DFT results

PET-MAD-S 1.6 (machine-learned potential) gives cubic RuPdAs (space group F-43m, #216) a formation enthalpy of -0.2 eV/atom. HSE06 gives cubic FeIr7 (space group Fm-3m, #225) a density of states within about 0.4 eV of the Fermi energy of 0.578 states/eV per atom and a largest on-site spin moment of 3.732 Bohr magnetons. HSE06 gives a neutral Mn-on-Ta antisite in Ta3Mn (space group Pm-3n) (32-atom cell, Mn-rich) (remark: doubtful: it includes the strain energy of another functional's geometry) a defect formation energy of 2.7 eV. r2SCAN+SOC gives Va(Mo)× in orthorhombic NbMoPt2Al4 (space group Pmm2, #25) (32-atom supercell, referenced to the pure elements) (remark: doubtful: it includes the strain energy of another functional's geometry) a defect formation energy of -0.4 eV. TPSS gives Zr3NbTi2Ge4 (space group Amm2) (remark: doubtful: it includes the strain energy of another functional's geometry) an alloy formation enthalpy from the P4/mbm parent compounds Zr2TiGe2 and Nb2TiGe2 of 6.004 meV/atom. LDA gives a (111)-oriented surface of cubic MoCr (space group Fd-3m, #227) (film thickness 13.8 Å) a theoretical VBM–CBM gap of 0.0 eV. optB88-vdW predicts that Bi(Sn) in trigonal NbV2Sn2S10 (space group P-3m1, #164) (substitution level 1/6) has a density of states within about 0.4 eV of the Fermi energy of 0.492 states/eV per atom, a spin polarization around the Fermi energy of 54.10 % and a largest on-site spin moment of 1.295 Bohr magnetons. As measured, undoped LuVO4 (I41/amd) has a band gap of 3.79 eV (normal-incidence reflectance maximum). r2SCAN gives Au(V) in zircon-type lutetium vanadate (space group I41/amd, #141) (substitution level 1/8) (remark: doubtful) a theoretical max. energy gap near EF of 1.632 eV. PBEsol+D3 predicts that Va(Cl)× (4-fold site) in orthorhombic CsPb2Cl5 (space group Immm, #71) (supercell of 32 atoms) has a total spin moment per cell of 1 Bohr magnetons and a largest on-site spin moment of 0.369 Bohr magnetons. SevenNet-l3i5 (machine-learned potential) gives the (001) surface of LiAlSi2O6 (space group C2/c) (9.8 Å film) a surface energy σ of 1.3 J/m². r2SCAN predicts that monoclinic NbSn2S4Se2 (space group C2/m, #12) has a theoretical VBM–CBM gap of 0.0 eV. HSE06 gives Te substituting for Sb (site 1 of 2) in Zn2Sn2AsSb3 (space group C2) (1 in 12) a theoretical max. energy gap near EF of 0.297 eV and a theoretical electronic gap between occupied and empty levels of 0.000 eV. MS0 predicts that a (110)-oriented surface of cubic TiVMoPt (space group F-43m, #216) (film thickness 8.7 Å) has a density of states within about 0.2 eV of the Fermi energy of 0.868 states/eV per atom. optPBE-vdW gives rhombohedral Y4Ag2InGa (space group R-3m, #166) a density of states within about 0.4 eV of the Fermi energy of 0.787 states/eV per atom. SevenNet-0+D3(BJ) (machine-learned potential) gives monoclinic TlAu3O6 (space group C2/m, #12) (remark: without LO-TO splitting) a highest Γ-point phonon frequency of 571 cm^-1. r2SCAN+D3(BJ)-ATM predicts that Nb5Mo3 (space group P4/mmm) has a density of states within about 0.2 eV of the Fermi energy of 0.816 states/eV per atom. PBEsol gives monoclinic FeIr4Rh3 (space group C2/m, #12) a bulk modulus of 318 GPa. r2SCAN predicts that a (010)-oriented surface of orthorhombic WMoGe2Si2 (space group Amm2, #38) (film thickness 9.2 Å) has an average nearest-neighbor distance of 2.534 angstrom, a geometric slab thickness excluding atomic radii of 7.368 angstrom and a smallest interatomic separation of 2.505 angstrom. r2SCAN predicts that BaPb2Zr3O9 (space group C2) (remark: doubtful) has a hole effective mass (harmonic mean over directions) of 2.255 m_0. r2SCAN+SOC gives YScPt (space group P-62m) (remark: doubtful: it includes the strain energy of another functional's geometry) a formation enthalpy of -1.1 eV/atom. PBEsol predicts that a (001) surface slab of Pb2RuBiO6 (about 8 Å thick, orientation given in the ordered crystal's axes, with barium in place of the outermost lead) has a largest on-site spin moment of 1.441 Bohr magnetons. r2SCAN+D3(BJ)-ATM predicts that tetragonal MgV2O4 (space group I41/amd, #141) (remark: doubtful: the run may have ended in a false, metastable or unconverged electronic or spin state) has a density of states within about 0.4 eV of the Fermi energy of 0.448 states/eV per atom. PBEsol gives monoclinic Y2Zr2N3 (space group C2/m, #12) an a of 11.34 angstrom, a b-axis lattice constant of 3.369 angstrom, a cell parameter along the c axis of 5.718 angstrom and a conventional unit cell angle β of 104.6 degrees. HSE06 predicts that a (11-20)-oriented surface of trigonal Nb4V2Mo3 (space group P-3m1, #164) (film thickness 6.7 Å) has a theoretical VBM–CBM gap of 0.0 eV. HSE06 predicts that Ge(Ga) in tetragonal ScRu2Ga2 (space group P4/mbm, #127) (substitution level 1/12) has a density of states within about 0.4 eV of the Fermi energy of 0.304 states/eV per atom. SOGGA predicts that the (001) surface of Sc5TiIn6 (space group Immm) (13.3 Å film) has a magnetization M of 0.2 μB/atom. HSE06 predicts that a (110)-oriented surface of tetragonal YMnAu4 (space group P4/mmm, #123) (film thickness 10.0 Å) (remark: doubtful: it includes the strain energy of another functional's geometry) has a surface energy σ of 0.9 J/m². r2SCAN predicts that tetragonal ordered GaAs0.8Sb0.2 (space group I-4, #82) has an a of 9.104 angstrom, a cell parameter along the c axis of 5.760 angstrom, a theoretical density of 5.357 g cm⁻³, an average nearest-neighbor distance of 2.474 angstrom and a smallest interatomic separation of 2.456 angstrom. r2SCAN predicts that orthorhombic SrCa2Cr3Ni3P6 (space group F222, #22) has a formation enthalpy of -0.8 eV/atom. r2SCAN gives monoclinic Ni2Cu3Al5 (space group Cm, #8) a mean interatomic distance between aluminum and its 10 nearest neighbouring atoms of 2.629 angstrom. sX-LDA gives monoclinic NpSeO5 (space group P21/m, #11) a magnetization M of 0.1 μB/atom. r2SCAN predicts that monoclinic Sc6GeTe2S3 (space group C2, #5) has a formation enthalpy of -1.6 eV/atom.